DFT results

Within r2SCAN meta-GGA, La2PdSi3 (Pmm2) (+1% biaxial strain in the (001) plane) (remark: without LO-TO splitting) is found to have a highest optical phonon frequency at Γ of 395 1/cm.
WRu5Al4 (P4/mmm) was studied in DFT (PBEsol) (remark: without LO-TO splitting), where its highest optical phonon frequency at Γ equals 346 1/cm.
When unstrained MoNi4 (I4/m) is measured, the band gap is 0 eV (metallic, no gap). β-MoNi4 (+1.5% biaxial strain in the (001) plane) was studied in HSE06 hybrid DFT, where its calculated bandgap equals 0.0 eV.
Within r2SCAN meta-GGA, Ba3S2Te (P-3m1) is found to have a calculated E_g (direct) of 2.223 eV.
Pt2CuAu (I4/mmm) was studied in r2SCAN meta-GGA, where its basal-plane ρλ equals 8.555 10⁻¹⁶ Ω m² and its c-axis resistivity–mean free path product equals 10.21 10⁻¹⁶ Ω m².
KInRuH6 (P312) was studied in MACE-MPA-0 (machine-learned potential), where its lowest optical-branch frequency at the BZ center (negative for an imaginary mode) equals 57.13 1/cm.
Within r2SCAN meta-GGA, CaAs2 (C2/m) is found to have a DOS within ~0.2 eV of E_F of 0.243 states/eV per atom and a total-energy difference E − E_P21/m of 110.1 meV per atom.
Within DFT-LDA, chromium(III) selenide (Cr2Se3) (R-3c) is found to have a calculated bandgap of 0.0 eV.
Within r2SCAN meta-GGA, CaRh2Ge2 (I4/mmm) is found to have a density of 7.274 g/cc, a ⟨d_NN⟩ of 2.592 Å, a cell length a of 4.143 Å, a c lattice constant of 10.40 Å and a mean bond length between the Rh site and its 4 nearest neighbours of 2.437 Å.
Sc6B2InSn (Fm-3m) was studied in DFT-LDA, where its atomic volume equals 19 Å^3/atom.
Within DFT (PBEsol), ScIn3 (I4/mmm) is found to have a DOS within ~0.2 eV of E_F of 0.561 states/eV per atom, a mean carrier speed at the Fermi energy of 6.682 10⁵ m/s, a direction-averaged ω_p of 5.691 eV, an intraband plasma energy for polarisation parallel to the basal plane of 5.537 eV, a Drude plasma energy ħω_p along the c axis of 5.988 eV and a directionally averaged resistivity–mean free path product of 10.91 10⁻¹⁶ Ω m².
Ru7Ir (Cmm2) was studied in r2SCAN meta-GGA, where its atomic volume equals 14 Å^3/atom.
Within DFT (PBEsol), AlGa3N2P2 (P3m1) is found to have a G_H of 55.72 GPa, a polycrystalline Young's modulus (Hill) of 143.3 GPa, an elastic stiffness coefficient c11 of 180.8 GPa, an elastic stiffness coefficient c12 of 69.29 GPa, an elastic stiffness coefficient c13 of 65.22 GPa and an elastic stiffness coefficient c33 of 248.7 GPa.
Within r2SCAN meta-GGA, Sr2NiCuSb2 (P-6m2) (+1.2% biaxial strain in the (0001) plane) is found to have a DOS within ~0.2 eV of E_F of 0.615 states/eV per atom, a strain energy E_s of 3.661 meV per atom and an average in-plane stress (tensile positive) of 1.754 GPa.
In2Al3P2Sb3 (R3m) was studied in CAM-B3LYP, where its calculated bandgap equals 2.9 eV.
ordered Sr0.25Ca0.75S (P4/mmm) (+0.75% uniaxial strain along [110]) was studied in HSE06 hybrid DFT, where its calculated E_g (direct) equals 3.426 eV, its strain energy E_s equals 0.488 meV per atom and its uniaxial tensile stress (negative in compression) equals 0.848 GPa.
ordered InSe0.75S0.25 (R3m) (+2% biaxial strain in the (0001) plane, other dimensions held) was studied in HSE06+D3(BJ) (remark: without LO-TO splitting), where its highest optical phonon frequency at Γ equals 263 1/cm.
Within DFT (PBEsol), wurtzite InP (P63mc) (-2.4% uniaxial strain along [11-20], other dimensions held) is found to have a lowest optical-branch frequency at the BZ center (negative for an imaginary mode) of 47.52 1/cm.
Ru2W3C2N3 (P-6m2) (on the lattice of Nb2W3C2N3) was studied in DFT (PBEsol), where its DOS within ~0.2 eV of E_F equals 0.833 states/eV per atom.
DyIrSi3 (I4mm) (+1% uniaxial strain along [100]) was studied in DFT (PBEsol), where its c lattice constant equals 9.766 Å, its density equals 8.651 g/cc, its ⟨d_NN⟩ equals 2.477 Å, its smallest first-neighbour distance of iridium equals 2.318 Å, its largest Ir–ligand distance in the first coordination shell equals 2.357 Å and its mean transverse normal strain equals -0.257 %.
Within PET-MAD-S 1.6 (machine-learned potential), Sr5BaO6 (C2/m) is found to have a K_0 of 88 GPa.
Within SG4, FrRbSeS3 (Cm) (remark: doubtful: the cell and its end members may not have kept one structure) is found to have an excess enthalpy over a mechanical mixture of C2/m FrRbSe4 and C2/m FrRbS4 of 13.03 meV per atom.
Within DFT (PBEsol), Be2Zn2S3Te (Amm2) (at 4 GPa) is found to have a static dielectric constant ε_0 of 9.
La2PbSnO6 (R-3) was studied in r2SCAN meta-GGA, where its atomic volume equals 16 Å^3/atom.
Sn3S2Se (Immm) was studied in WC (remark: doubtful: it includes the strain energy of another functional's geometry), where its ΔH_f equals -0.4 eV atom⁻¹.
Within DFT (PBEsol), CuSnAs (P63mc) is found to have a DOS within ~0.2 eV of E_F of 0.359 states/eV per atom.
Within SevenNet-0 (machine-learned potential), Na5Ge2 (R-3m) is found to have a K_0 of 16 GPa.
Within DFT (PBEsol), NaLi2Zr3Rh3Sn3 (Imm2) is found to have a mean electronic dielectric constant ε_∞ of 18.18 and a zero-frequency electronic refractive index (directional average) of 4.264.
Within HSE06 hybrid DFT, AuPd5As (P4/mmm) is found to have a calculated bandgap of 0.0 eV.
Sr2H4SeS3 (Cm) was studied in PET-OMat-S+D3(BJ) (machine-learned potential) (remark: without LO-TO splitting), where its highest optical phonon frequency at Γ equals 2614 1/cm.
zinc telluride (ZnTe) (P6422) (+1.5% uniaxial strain along [0001]) was studied in HSE06 hybrid DFT, where its lowest optical-branch frequency at the BZ center (negative for an imaginary mode) equals 50.77 1/cm.
Within DFT (PBEsol), CuAlSn2O6 (R3) (at 4 GPa) is found to have a lowest optical-branch frequency at the BZ center (negative for an imaginary mode) of 91.79 1/cm.